Computed values

Calculations on Sn3Ge2 (space group Imm2) (at 1 GPa) with r2SCAN yield a theoretical band gap of 0.0 eV.

With r2SCAN+rVV10, we obtain for SnC2N2Te2 (space group P-1) (remark: without LO-TO splitting) a top optical phonon of 2138 cm-1.

With r2SCAN, we obtain for LiCd2InSe2S2 (space group Fmm2) a lowest optical phonon at the zone centre (negative if imaginary) of 58.49 cm⁻¹, a mean electronic relative permittivity of 5.423 and a long-wavelength refractive index (mean over directions) of 2.329.

With r2SCAN, we obtain for Bi4Mg4RbCs3 (space group I4mm) a volume of 38 Å³/atom.

Calculations on NbCs2O3F (space group I4mm) with r2SCAN yield a volume of 19 Å³/atom.

Calculations on CdMnSr2O2Se2 (space group Cm) with HSEsol yield a net moment of 0.0 μB/atom.

With PBEsol, we obtain for Al2GaP2As (space group I-4m2) an elastic constant C13 of 60.13 GPa, an elastic constant C33 of 123.0 GPa, an elastic constant C44 of 58.02 GPa, a Poisson's ratio (Hill average) of 0.264, a Vickers hardness (empirical estimate) of 6.856 GPa and a longitudinal speed of sound in a polycrystal of 6.441 km/s.

Calculations on CuGaO2 (copper gallium oxide) (space group I-42d) with PBEsol yield a volume of 12 Å³/atom. When CuGaO2 (R-3m) is measured, the volume is 11.32 Å³/atom (diffraction).

With r2SCAN-L, we obtain for Ni5Fe (space group P4/mmm) a net moment of 1.0 μB/atom.

With GAM, we obtain for Hf2CN (space group P4/nmm) an energy of formation of -0.7 eV/atom.

With PBEsol, we obtain for CdSr2S3 (space group Immm) a volume of 24 Å³/atom.

Calculations on TiCsO6I (space group P312) (-2% biaxial strain in the (0001) plane) with r2SCAN+D3(BJ) yield a volume of 17 Å³/atom.